DFT results

compound	symmetry	system	functional	remark	largest spin moment on one atom [μB]	expt.
La3FeAl2O9	P4/mmm	-	DFT-r2SCAN	doubtful	2.210	-
Lu4Co3Al16	P4/mmm	-	DFT-PBE	-	0.000	-
HgMnTe2	R3m	on the lattice of CdMnTe2	DFT-PBEsol	-	4.294	-
NiTi2P2O10	P21/c	-	DFT-r2SCAN	-	1.700	-
Ba2ReCrO6	I4/mmm	-	PBE+U	-	2.760	-
LiNiPO4	R-3	-	DFT-PBE	-	1.585	LiNiPO4 (olivine, Pnma): ordered moment = 2.2 μB (for Ni)
Mn4Co8Ga3Ge	R-3m	-	DFT-PBE	-	2.830	-
Li2TlVO4	P2/c	-	DFT-r2SCAN	-	1.600	-
Sr3LaCr2O8	Amm2	-	DFT-r2SCAN	-	2.680	-
Li2MnN2	P-3m1	uniaxial [1-100] strain of +1.5%	DFT-HSE06	-	3.167	-
LiZnCrF6	P-31c	-	PBE+U	-	2.910	-
MnCd2S3	I-4m2	on the lattice of MnHg2S3	DFT-PBE	-	4.493	-